First-principles data

Calculations on ordered SiS0.25Se1.75 in C2, no. 5 with r2SCAN yield an electron effective mass of 0.51 m_e. With LDA, we obtain for Janus SnSSe in P3m1, no. 156 an atomic volume of 23 Å³ per atom. With PBE, we obtain for Co4N in P-43m a spin polarization around the Fermi energy of -35.25 % and a largest local spin magnetic moment μ_spin of 1.098 Bohr magnetons. Experiment gives Co4N (Pm-3m) an ordered moment of 1.75 μB (film, for Co, 17 K, polarised neutron reflectivity at 0.5 T). Calculations on BaSrZr2O6 in Amm2, no. 38 with PBEsol yield a lowest ω_opt(Γ) (< 0 if imaginary) of -28.94 1/cm. With PBE, we obtain for ZnMn2O4 in Imma (-1% biaxial strain in the (001) plane) a largest local spin magnetic moment μ_spin of 4.063 Bohr magnetons. Calculations on BaAlSi in P-6m2 (-1.5% biaxial strain in the (0001) plane) with r2SCAN yield a (0001) out-of-plane strain of 0.763 %. Calculations on BaSr2Sn3O9 in P4/mmm, no. 123 (under uniaxial strain of +2.4% in the [110] direction) with r2SCAN yield a ⟨ε⊥⟩ of -0.559 %. Calculations on La2MnVO6 in R-3, no. 148 with PET-OMat-S (machine-learned potential) yield a G_Hill of 19.76 GPa, a Young's modulus (Voigt–Reuss–Hill average) of 56.63 GPa, an elastic stiffness c11 of 229.2 GPa, an elastic stiffness c12 of 127.0 GPa, an elastic stiffness c13 of 85.59 GPa and an elastic stiffness c33 of 214.0 GPa. Calculations on VNbO4 in Pmma, no. 51 (under uniaxial strain of +3% in the [010] direction) with PBE yield a density of states within about 0.4 eV of the Fermi energy of 0.418 states/eV per atom, a spin polarization around the Fermi energy of 51.28 %, a largest local spin magnetic moment μ_spin of 1.064 Bohr magnetons, an E_strain of 8.357 meV per atom and an applied uniaxial stress (σ > 0 for tension) of 4.798 GPa. Calculations on a freestanding sheet of PbHgSe2 (biaxially strained in plane by +1.5%) with PBEsol yield a lowest ω_opt(Γ) (< 0 if imaginary) of 10.51 1/cm. Calculations on CsBrF6 in R-3 (-2.25% uniaxial strain along [0001]) with PBE+D3(BJ) yield an atomic volume of 18 Å³ per atom. Experimentally, unstrained CsBrF6 (R-3) has a volume of 17.48 Å³/atom (diffraction). Calculations on ordered In0.5Ga0.5N in P3m1, no. 156 (under uniaxial strain of +1.2% in the [0001] direction) with MS2 yield a computed bandgap of 0.3 eV. Measurements on In0.5Ga0.5N (alloy, wurtzite, P63mc) find a band gap of 1.75 eV (film, 295 K, optical absorption). Calculations on Ag6AsPS6 in R3 (+1.2% uniaxial strain along [0001]) with r2SCAN yield an atomic volume of 21 Å³ per atom. Calculations on ScAlBN3 in P3m1, no. 156 with PBEsol yield a heat of formation of -1.0 eV atom⁻¹. With r2SCAN, we obtain for ZrTi3Ge4Si4 in C2, no. 5 (+1% uniaxial deformation along [001], cell otherwise fixed) a ⟨dNN⟩ of 2.598 angstrom, a distance from titanium to the closest atom in its first coordination shell of 2.609 angstrom and a longest Ti bond length in the first coordination shell of 3.347 angstrom. With MS2, we obtain for ZrNbCN in R3m, no. 160 (under biaxial strain of +1% in the (0001) plane) a computed bandgap of 0.0 eV. With HSE06@PBE, we obtain for a freestanding sheet of GaN an E_vac − E_VBM of 6.2 eV. Calculations on V4CN3 in Pm-3m, no. 221 (at 7.5 GPa) with PET-OMat-S (machine-learned potential) yield a G_Hill of 154.1 GPa, a Young's modulus (Voigt–Reuss–Hill average) of 401.6 GPa, an elastic stiffness c11 of 657.1 GPa, an elastic stiffness c12 of 180.5 GPa, an elastic stiffness c44 of 114.3 GPa and a Hill-averaged Poisson ratio of 0.303. With PBEsol, we obtain for La2ScAlO6 in I4/m, no. 87 (+2% uniaxial deformation along [100], cell otherwise fixed) a computed bandgap of 3.5 eV. With RPBE, we obtain for yuanjiangite (AuSn) a density of states within about 0.2 eV of the Fermi energy of 0.344 states/eV per atom and a ⟨vF⟩ of 11.19 10⁵ m/s. With PBEsol, we obtain for RbNaO in P4/nmm, no. 129 (remark: without LO-TO splitting) a highest optical phonon frequency at Γ of 433 1/cm. Calculations on HgZnSSe in R3m, no. 160 (+3% biaxial strain parallel to (0001), zero out-of-plane strain) with PBE yield an E_strain of 13.34 meV per atom and an average in-plane stress (tensile positive) of 2.927 GPa. Calculations on InScO3 in R3c, no. 161 with r2SCAN yield an electron effective mass of 0.40 m_e. With PBEsol, we obtain for K2NiF4 in I4/mmm (remark: not the ground state) a largest local spin magnetic moment μ_spin of 1.698 Bohr magnetons. As measured, it has an ordered moment of 2 μB (K2NiF4 type, for Ni). Calculations on NiAuSn8 in C222, no. 21 with r2SCAN yield a density of states within about 0.2 eV of the Fermi energy of 0.362 states/eV per atom. Calculations on Li6MgCl8 in Fm-3m with LDA yield a heat of formation of -2.0 eV atom⁻¹. Calculations on Co4GeSi3 in P21 (at 5 GPa) with PBEsol yield a computed bandgap of 0.0 eV. With PBE, we obtain for Pb2ScTaS6 in C2/m (+1% uniaxial strain along [100]) a lattice parameter a of 11.91 angstrom, a length of lattice vector b of 6.908 angstrom, a unit-cell parameter c of 6.996 angstrom, a density of 5.954 g/cm³, a ⟨dNN⟩ of 2.559 angstrom and a distance from sulfur to the closest atom in its first coordination shell of 2.431 angstrom. With PET-OMat-S (machine-learned potential), we obtain for InAl5Sb6 in C222, no. 21 (under uniaxial strain of +2.4% in the [100] direction) an E_strain of 2.652 meV per atom and an applied uniaxial stress (σ > 0 for tension) of 1.166 GPa. With revTPSS, we obtain for Pt3PdGe2Si2 in Pm, no. 6 (at 2 GPa) a density of states within about 0.2 eV of the Fermi energy of 0.257 states/eV per atom. With TPSS, we obtain for anatase-type ZrO2 in I4_1/amd, no. 141 a computed smallest valence-to-conduction band gap at the same k-point of 4.234 eV. In experiments on ZrO2 (monoclinic, P21/c), the smallest direct gap is 5.3 eV (electron energy loss spectroscopy). Calculations on MoVN2 in P4/mmm, no. 123 (at 5 GPa) with PBEsol yield an atomic volume of 9 Å³ per atom.